Computed values

Within PBEsol, Sc2Ti2Ir3 (R-3m) is found to have an a-axis length of 4.348 Å, a length of lattice vector c of 21.95 Å, a density ρ of 10.57 g/cm3, an average nearest-neighbor distance ⟨d_NN⟩ of 2.658 Å, a shortest Ir nearest-neighbour distance of 2.598 Å and a largest Ir–ligand distance in the first coordination shell of 3.008 Å. Experimentally, Ge (P63/mmc) has a = 3.986, c = 6.577 Å (nanostructure, synchrotron X-ray diffraction). Experimentally, unstrained Ge (cubic, Fd-3m) has a density of 5.323 g/cm³ (298 K). hexagonal-diamond germanium (P63/mmc, no. 194) (+4.5% biaxial strain in the (11-20) plane) was studied in r2SCAN, where its a-axis length equals 4.119 Å, its length of lattice vector c equals 6.902 Å, its density ρ equals 4.901 g/cm3, its average nearest-neighbor distance ⟨d_NN⟩ equals 2.490 Å, its shortest Ge nearest-neighbour distance equals 2.490 Å and its largest Ge–ligand distance in the first coordination shell equals 2.566 Å. orthorhombic C1 Lu4 O3 (Cmmm, no. 65) (-4.5% biaxial strain in the (001) plane) was studied in r2SCAN, where its a-axis length equals 6.405 Å, its b-axis length equals 9.047 Å, its length of lattice vector c equals 3.462 Å, its density ρ equals 12.58 g/cm3, its average nearest-neighbor distance ⟨d_NN⟩ equals 2.259 Å and its shortest O nearest-neighbour distance equals 2.262 Å. C18H12Br4 (P-1) (at 8 GPa) was studied in r²SCAN+D3(BJ), where its a-axis length equals 6.149 Å, its b-axis length equals 6.730 Å, its length of lattice vector c equals 8.449 Å, its density ρ equals 2.844 g/cm3, its average nearest-neighbor distance ⟨d_NN⟩ equals 1.225 Å and its shortest C nearest-neighbour distance equals 1.073 Å. Within r²SCAN+D3(BJ), hexagonal Mo1 S2 Se2 Ta1 (P-6m2, no. 187) (+1.6% biaxial strain in the (0001) plane) is found to have an a-axis length of 3.364 Å, a length of lattice vector c of 12.52 Å, a density ρ of 6.753 g/cm3, an average nearest-neighbor distance ⟨d_NN⟩ of 2.508 Å, a shortest Ta nearest-neighbour distance of 2.477 Å and a largest Ta–ligand distance in the first coordination shell of 2.477 Å. Within r2SCAN, tetragonal Nb2RuCo3Si4 (niobium ruthenium cobalt silicide) (P-4m2, no. 115) (at 15 GPa) is found to have an a-axis length of 3.749 Å, a length of lattice vector c of 8.813 Å, a density ρ of 7.722 g/cm3, an average nearest-neighbor distance ⟨d_NN⟩ of 2.284 Å and an avg. 1NN shell distance (Co site) of 2.401 Å. rhombohedral CoNi3Si4 (cobalt nickel silicide) (R3, no. 146) was studied in r2SCAN, where its a-axis length equals 6.288 Å, its length of lattice vector c equals 7.638 Å, its density ρ equals 6.615 g/cm3, its average nearest-neighbor distance ⟨d_NN⟩ equals 2.324 Å, its shortest Co nearest-neighbour distance equals 2.294 Å and its largest Co–ligand distance in the first coordination shell equals 2.390 Å. Cu4Cd2Ge2SeSTe6 (Cm) (+3% biaxial strain in the (001) plane) was studied in PBEsol, where its a-axis length equals 11.92 Å, its b-axis length equals 8.740 Å, its length of lattice vector c equals 8.266 Å, its density ρ equals 5.787 g/cm3, its average nearest-neighbor distance ⟨d_NN⟩ equals 2.480 Å and its shortest Se nearest-neighbour distance equals 2.428 Å. monoclinic SrCd2YTe4 (strontium cadmium yttrium telluride) (P2/m, no. 10) was studied in r2SCAN, where its a-axis length equals 7.769 Å, its b-axis length equals 4.413 Å, its length of lattice vector c equals 7.962 Å, its density ρ equals 5.880 g/cm3 and its average nearest-neighbor distance ⟨d_NN⟩ equals 3.125 Å. Within r²SCAN+D3(BJ), AgTe2O5 (C2/c) (+0.8% biaxial strain in the (001) plane) is found to have an a-axis length of 12.65 Å, a b-axis length of 5.375 Å, a length of lattice vector c of 7.767 Å, a density ρ of 6.122 g/cm3, an average nearest-neighbor distance ⟨d_NN⟩ of 1.920 Å and a shortest O nearest-neighbour distance of 1.867 Å. When BiFeO3 (R3c) is measured, the density is 8.38 g/cm³ (bulk). Within r2SCAN, rhombohedral BiFeO3 (bismuth ferrite) (R3m, no. 160) is found to have an a-axis length of 5.644 Å, a length of lattice vector c of 7.175 Å, a density ρ of 7.874 g/cm3 and an average nearest-neighbor distance ⟨d_NN⟩ of 1.969 Å. Within r2SCAN, Ni2Ag2Cu3Al3 (Cm) is found to have an a-axis length of 12.52 Å, a b-axis length of 3.898 Å, a length of lattice vector c of 6.050 Å, a density ρ of 7.264 g/cm3, an average nearest-neighbor distance ⟨d_NN⟩ of 2.433 Å and a lattice parameter β (conventional cell) of 110.5 degrees. Within PBEsol, wolframite-type scandium tantalate is found to have an a-axis length of 4.804 Å, a b-axis length of 5.679 Å, a length of lattice vector c of 5.104 Å, a density ρ of 6.917 g/cm3, an average nearest-neighbor distance ⟨d_NN⟩ of 1.955 Å and a lattice parameter β (conventional cell) of 91.44 degrees. Within PBEsol, Rh5PtNi4 (P3m1) (-1.2% uniaxial strain along [0001]) is found to have an a-axis length of 2.653 Å, a length of lattice vector c of 20.70 Å, a density ρ of 12.43 g/cm3, an average nearest-neighbor distance ⟨d_NN⟩ of 2.510 Å, a shortest Pt nearest-neighbour distance of 2.653 Å and a largest Pt–ligand distance in the first coordination shell of 2.757 Å. tetragonal RhPt8 intermetallic (I4/mmm, no. 139) (-1.5% uniaxial strain along [001]) was studied in r2SCAN, where its a-axis length equals 8.385 Å, its length of lattice vector c equals 3.861 Å, its density ρ equals 20.36 g/cm3, its average nearest-neighbor distance ⟨d_NN⟩ equals 2.752 Å, its shortest Pt nearest-neighbour distance equals 2.749 Å and its largest Pt–ligand distance in the first coordination shell equals 2.824 Å. Within HSE06, tetragonal Pb2ZnWO6 (lead zinc tungstate) (I4/m, no. 87) (at 6 GPa) is found to have an a-axis length of 5.544 Å, a length of lattice vector c of 8.040 Å, a density ρ of 10.21 g/cm3, an average nearest-neighbor distance ⟨d_NN⟩ of 2.060 Å, a shortest W nearest-neighbour distance of 1.907 Å and a largest W–ligand distance in the first coordination shell of 1.915 Å. Measurements on BaCrO4 (phase not stated) find a density of 4.498 g/cm³ (288 K, orthorhombic). Within HSE06, tetragonal BaCrO4 (barium chromate) (I41/a, no. 88) is found to have an a-axis length of 5.344 Å, a length of lattice vector c of 13.22 Å, a density ρ of 4.458 g/cm3, an average nearest-neighbor distance ⟨d_NN⟩ of 1.825 Å, a shortest Ba nearest-neighbour distance of 2.792 Å and a largest Ba–ligand distance in the first coordination shell of 2.804 Å. monoclinic Ba1 C1 F1 (C2/m, no. 12) was studied in r2SCAN, where its a-axis length equals 7.710 Å, its b-axis length equals 4.378 Å, its length of lattice vector c equals 7.652 Å, its density ρ equals 4.345 g/cm3, its average nearest-neighbor distance ⟨d_NN⟩ equals 2.186 Å and its lattice parameter β (conventional cell) equals 94.81 degrees. Measurements on Cu2GeSe3 (Imm2) find a = 5.589, c = 5.485 Å (298 K, on the paper's own axes). Measurements on unstrained Cu2GeSe3 (Imm2) find a density of 5.57 g/cm³. Within r2SCAN, orthorhombic copper germanium selenide (+0.75% uniaxial strain along [010]) is found to have an a-axis length of 3.987 Å, a b-axis length of 11.81 Å, a length of lattice vector c of 5.514 Å, a density ρ of 5.583 g/cm3, an average nearest-neighbor distance ⟨d_NN⟩ of 2.389 Å and a shortest Ge nearest-neighbour distance of 2.379 Å. Within HSE06, Cs3TaSe4 (I-42m) (at 1.5 GPa) is found to have an a-axis length of 7.437 Å, a length of lattice vector c of 13.50 Å, a density ρ of 3.982 g/cm3, an average nearest-neighbor distance ⟨d_NN⟩ of 2.780 Å, a shortest Ta nearest-neighbour distance of 2.381 Å and a largest Ta–ligand distance in the first coordination shell of 2.381 Å. orthorhombic GeH3Cl (chlorogermane) (Cmc21, no. 36) (at 3 GPa) was studied in HSE06+D3, where its a-axis length equals 6.600 Å, its b-axis length equals 5.194 Å, its length of lattice vector c equals 7.835 Å, its density ρ equals 2.748 g/cm3, its average nearest-neighbor distance ⟨d_NN⟩ equals 1.647 Å and its shortest Ge nearest-neighbour distance equals 1.507 Å. Within HSE06, trigonal O6 Ru1 Sr1 Te1 (P312, no. 149) (-0.75% biaxial strain in the (0001) plane) is found to have an a-axis length of 5.180 Å, a length of lattice vector c of 5.420 Å, a density ρ of 5.436 g/cm3, an average nearest-neighbor distance ⟨d_NN⟩ of 2.000 Å, a shortest O nearest-neighbour distance of 1.924 Å and a largest O–ligand distance in the first coordination shell of 1.979 Å. tetragonal Pb1 S2 Sn4 Te3 (I4/mmm, no. 139) was studied in r2SCAN, where its a-axis length equals 4.405 Å, its length of lattice vector c equals 31.05 Å, its density ρ equals 6.224 g/cm3 and its average nearest-neighbor distance ⟨d_NN⟩ equals 2.946 Å. Cr3GaTiSe8 (R3m) (spins parallel) was studied in PBEsol, where its a-axis length equals 7.296 Å, its length of lattice vector c equals 17.58 Å, its density ρ equals 5.566 g/cm3 and its average nearest-neighbor distance ⟨d_NN⟩ equals 2.431 Å.